How well do first-principles methods describe Ca2FeO3Cl (P4/nmm)?

Lattice constant a: calculated: r2SCAN 3.836 Å; PBE+D3(BJ) 3.805 Å; r2SCAN+D3(BJ) 3.825 Å | lab: 3.848 Å (diffraction); 3.839 Å
Volume: calculated: PBE 15.06 Å³/atom; rev-vdW-DF2 14.13 Å³/atom; r2SCAN 14.34 Å³/atom; SevenNet-l3i5 (machine-learned potential) 15.05 Å³/atom; PBEsol 13.91 Å³/atom; r2SCAN+U 14.42 Å³/atom; r2SCAN+D3(BJ) 14.16 Å³/atom; PBE+D3(BJ) 14.12 Å³/atom; r2SCAN+U+rVV10 14.18 Å³/atom | lab: 14.44 Å³/atom (diffraction)